Calculated properties

Compound & Space group & Functional & Remark & Volume [Å^3/atom] & measured \\
\hline
rutile CrO2 & P42/mnm, no. 136 & LDA & - & 9.0 & volume 9.50 Å³/atom (diffraction) \\
cubic CsPbCl3 & - & HSEsol & - & 35.6 & volume 35.22 Å³/atom (diffraction) \\
L21 Cu2NiSn & - & RPBE & - & 14.5 & volume 13.26 Å³/atom (diffraction) \\
tetragonal Nb5Ge3 & - & PET-OMATPES (a learned potential that was trained on r²SCAN), at its own relaxed structure and not DFT's & - & 16.8 & - \\
triclinic Ag2Mo2O7 & - & r²SCANh & - & 13.3 & volume 13.37 Å³/atom (diffraction) \\
α-SrSiO3 & - & PET-OMat (a learned potential that was trained on PBE), at its own relaxed structure and not DFT's & - & 15.4 & volume 14.87 Å³/atom (293 K, diffraction) \\
tetragonal CeC2 & I4/mmm & HSEsol & - & 15.7 & volume 16.21 Å³/atom (diffraction) \\
orthorhombic Sb2Se3 & Pnma & B3LYP & - & 35.1 & volume 27.09 Å³/atom (diffraction) \\
GdScS3 & Pnma, no. 62 & revPBE & - & 22.2 & volume 21.24 Å³/atom (diffraction) \\
orthorhombic LuFeO3 & Pnma, no. 62 & HSE06 & - & 10.9 & volume 10.94 Å³/atom (diffraction) \\
Lu5Si3 & P63/mcm & PET-OMat (a learned potential that was trained on PBE), at its own relaxed structure and not DFT's & - & 22.6 & volume 22.35 Å³/atom (diffraction) \\
SiB6 & Pm-3m & r²SCAN+D3 & D3 may have made this false & 9.9 & volume 10.06 Å³/atom (diffraction) \\
scheelite-type CaMoO4 & I41/a & HSE06 & - & 13.1 & volume 12.98 Å³/atom (diffraction) \\
LuPd3 & Pm-3m & LDA & - & 15.7 & volume 16.35 Å³/atom (diffraction) \\
alpha-Sm & - & HSEsol & - & 33.2 & volume 33.12 Å³/atom (diffraction) \\
NaB15 & Imma & MS2 & - & 7.8 & volume 7.92 Å³/atom (diffraction) \\
ZnAs & Pbca, no. 61 & GGA-PBE & - & 20.1 & volume 19.49 Å³/atom (300 K, diffraction) \\
Li2WO4-I & - & RPBE & - & 14.9 & volume 13.61 Å³/atom (diffraction) \\
Cu3Au-type PdAu3 & - & HSE06 & - & 16.9 & - \\
GdAgGe & P-62m, no. 189 & optB86b-vdW & - & 20.9 & volume 20.92 Å³/atom (diffraction) \\
KYbSiS4 & P21, no. 4 & PBE+D3 & - & 23.6 & volume 24.10 Å³/atom (298 K, diffraction) \\
CsBa2SnS4Cl & P21/c, no. 14 & optB88-vdW & - & 31.0 & volume 30.44 Å³/atom (153 K, diffraction) \\
alpha-MnS & Fm-3m & rev-vdW-DF2 & - & 16.3 & volume 17.82 Å³/atom (diffraction) \\
monoclinic Cu2GeS3 & Cc, no. 9 & GGA-PBE & - & 18.9 & - \\
Heusler Ru2HfSn & - & HSE06+D3 & - & 15.7 & - \\
paraelectric SbSI & Pnma, no. 62 & BLYP & it relaxed far from the starting structure & 56.4 & volume 29.49 Å³/atom (diffraction) \\
tetragonal TlSe & - & revPBE & - & 32.5 & volume 28.02 Å³/atom (diffraction) \\
monoclinic Li2ZrO3 & - & r²SCAN & - & 10.1 & - \\
CsIO3 & R3m, no. 160 & vdW-DF2 & - & 22.0 & volume 20.37 Å³/atom (296 K, diffraction) \\
B3 BeSe & - & GGA-PBEsol & - & 16.9 & - \\
alpha-quartz-type GaAsO4 & P3121 & SCAN & - & 13.6 & volume 13.63 Å³/atom (293 K, diffraction) \\
CeMoO4Cl & Pc, no. 7 & PBE+D3 & - & 15.4 & volume 15.71 Å³/atom (297 K, diffraction) \\